Task: estimate the DFT (r2SCAN) result for K3AuGe4 (Pmmn).
Answer: atomic volume 30.3 Å³ per atom
In the lab, it shows a volume of 30.13 Å³/atom (diffraction).

Task: estimate the DFT (PBE) result for neutral interstitial O (O_i) in trigonal Ga2NP (No. 156) (biaxial ε∥ = -4.5% on (0001), 36 atoms/cell).
Answer: DOS within ~0.4 eV of EF 0.083 states/eV per atom

Task: estimate the DFT (LDA) result for the (11-20) surface of SnSiGe2 (R3m) (6.3 Å film, hydrogen-capped).
Answer: calculated smallest direct gap 1.464 eV

Q: What does PBE+D3 give for a neutral Zn vacancy (site 3 of 3) in HgZn3Se2Te2 (Pmm2) (32-atom cell)?
A: The total spin magnetic moment of the cell is 0.000 μB and the largest local magnetic moment (spin contribution) is 0.000 μB.

Task: estimate the DFT (PBEsol) result for TiSi2O6 (C2).
Answer: lattice parameter a 9.406 angstrom, cell length b 4.945 angstrom and c-axis length 5.674 angstrom

Task: estimate the DFT (PBEsol) result for hexagonal MnSe (No. 194) (remark: not the ground state).
Answer: net magnetic moment μ 1.99 μB per atom

Q: What does MACE-MPA-0 (machine-learned potential) give for hexagonal MnFeP (No. 189) (remark: doubtful: it relaxed to a cell whose proportions differ from the given one's by over 8%)?
A: The ΔEf is -0.59 eV per atom.

Q: What does AM05 give for hexagonal WN(10-10) (No. 186) (thickness t = 5.0 Å) (remark: doubtful: the cells may differ in a second way, such as a distortion that only some of them made, so their differences needn't come from the stated change)?
A: The work function is 4.92 eV.
Measurements on WN (phase not stated) find a work function of 5 eV (capacitor top electrode material).

Q: What does HSE06@PBE give for orthorhombic LiInSe2(010) (thickness t = 12.6 Å)?
A: The calculated smallest direct gap is 2.722 eV.
When bulk LiInSe2 (Pna21) is measured, the band gap is 2.83 eV (300 K, UV-vis-NIR transmission).

Q: What does PBE0@PBE give for the neutral O vacancy (V_O) (site 4 of 6) in trigonal MgZn5O6 (No. 156) (36-atom supercell)?
A: The calculated maximum bandgap in the neighbourhood of the Fermi energy is 2.856 eV and the calculated energy gap between occupied and unoccupied states is 2.856 eV.

Task: estimate the DFT (PBEsol) result for the neutral Sc vacancy (V_Sc) (site 1 of 2) in rhombohedral LaYSc2O6 (No. 146) (30-atom supercell).
Answer: average outward movement of the atoms coordinating the defect site 0.246 angstrom and largest atomic shift in the host crystal 1.658 angstrom

Task: estimate the PET-OMat-S+D3(BJ) (machine-learned potential) result for a two-dimensional (2D) nanosheet of monoclinic Bi4Se5Te (No. 12) (number of layers: 1).
Answer: cleavage energy 0.35 J/m2

Task: estimate the PBE+D3(BJ) result for Janus PtSSe (No. 156).
Answer: average electron speed at the Fermi level 4.036 10⁵ m/s

Task: estimate the DFT (LDA) result for trigonal IrPd3(10-10) (No. 164) (thickness t = 7.0 Å).
Answer: mean NN distance 2.628 angstrom, z_max − z_min of the slab's atomic positions 5.846 angstrom and minimum nearest-neighbour distance 2.574 angstrom

Task: estimate the DFT (r2SCAN) result for orthorhombic GaAlSb2 (No. 26).
Answer: me* 0.15 m0

Task: estimate the DFT (PBE) result for rhombohedral Cu3TaSeS3 (No. 160).
Answer: atomic volume 21.9 Å³ per atom